| Crystal | Symmetry | System | Functional | Remark | Result | measured |
|---|---|---|---|---|---|---|
| ordered Ga₀.₄Al₀.₆Sb | Cm, monoclinic | - | PET-OMAD-S (machine-learned potential) | - | volume 28.9 Å³ per atom | - |
| Sn4Hg2S3Te3 | Pm | at 2 GPa | r2SCAN meta-GGA | - | mean electron mass 0.18 electron masses | - |
| molybdenum aluminum carbide Mo₃AlC₂ | P6₃/mmc, hexagonal | - | HSE06 hybrid DFT | - | lowest optical phonon at the zone centre (negative if imaginary) 44.42 cm⁻¹ | - |
| Ti3TaMn4 | Pmmm | - | HSE06 hybrid DFT | - | calculated band gap 0.00 eV | - |
| TaNbPt intermetallic | Fmmm, orthorhombic | - | DFT (PBEsol) | - | volume 17.3 Å³ per atom | - |
| indium manganese zinc fluoride In₂MnZnF₆ | Fm3̄m, cubic | - | DFT (PBEsol) | - | volume 14.4 Å³ per atom | - |
| SrMg₂Hg₆ intermetallic | Immm, orthorhombic | - | DFT (PBEsol) | - | density of states within about 0.2 eV of the Fermi level 0.378 states/eV per atom | - |
| Li2Ba7Pb2P12O40 | P-1 | - | r2SCAN+rVV10 | - | energy of formation -2.78 eV per atom | - |
| W₂SnSe₄Te₂ | P3m1, trigonal | - | r2SCAN+rVV10 | - | density of states within about 0.2 eV of the Fermi level 0.233 states/eV per atom | - |
| zirconium sulfide ZrS₃ | P2₁/m, monoclinic | uniaxially strained by -2.25% along [001], zero transverse strain | HSE06+D3 | - | mean distance to the nearest neighbour 2.319 Å; shortest distance from Zr to its first shell of neighbours 2.590 Å; longest distance from Zr to its first shell of neighbours 2.711 Å | - |
| TaW₈ intermetallic | I4/mmm, tetragonal | - | DFT-LDA | doubtful: it includes the strain energy of another functional's geometry | energy of formation -0.03 eV per atom | - |
| Sr3V2O8 | R-3m | +1.5% biaxial strain in the (0001) plane | r2SCAN meta-GGA | - | calculated smallest direct gap 4.179 eV | unstrained Sr3V2O8 (R-3m): band gap = 3.45 eV (powder, 295 K, UV-visible diffuse reflectance) |
| Nb₆CuAsP | P6̄, hexagonal | - | r2SCAN meta-GGA | - | volume 16.5 Å³ per atom | - |
| manganese gallium bismuth oxide MnGa₂BiO₈ | Cmmm, orthorhombic | - | DFT (PBEsol) | - | energy of formation -1.41 eV per atom | - |
| LaZrNi2Ge2 | P-3m1 | - | r2SCAN meta-GGA | - | energy of formation -0.82 eV per atom | - |
| cobalt platinum arsenide CoPtAs | P4/nmm, tetragonal | - | PET-OMat-S (machine-learned potential) | - | volume 14.1 Å³ per atom | - |
| Co3Pd2Ge3 | P3m1 | - | RPA@PBEsol | doubtful: it includes the strain energy of another functional's geometry | energy of formation 0.01 eV per atom | - |
| rubidium thallium bromide Rb₂TlBr₃ | Immm, orthorhombic | with the lattice vectors of K₂TlBr₃ | DFT (PBEsol) | - | mean distance to the nearest neighbour 3.253 Å; mean distance from the Rb site to its 6 nearest neighbours 3.296 Å | - |
| Mo₃Se₂Te₄ | P3m1, trigonal | - | r2SCAN+D3(BJ) | - | energy of formation -0.42 eV per atom | - |
| ordered In₀.₂₅Ga₀.₂₅Al₀.₅Sb | R3m, rhombohedral | - | rSCAN | - | energy of formation -0.24 eV per atom | - |
| LiZrRhSn intermetallic | F4̄3m, cubic | - | MGGAC | doubtful | hole mass (harmonic mean over directions) 0.916 m_e | - |
| alpha-Ga₂O₃ | R3̄c, rhombohedral | under biaxial strain of +1.2% in the (101̄0) plane | HSE06 hybrid DFT | - | volume 9.8 Å³ per atom | unstrained Ga2O3 (C2/m): volume = 10.44 Å³/atom (273 K, diffraction) |
| barium strontium tin oxide Ba₂SrSn₂O₇ | I4/mmm, tetragonal | - | SevenNet-l3i5 (machine-learned potential) | - | bulk modulus 111 GPa | - |
| γ-TeO2 | P212121 | +2% uniaxial strain along [001], other dimensions held | DFT (PBEsol) | - | mean electron mass 0.59 electron masses | - |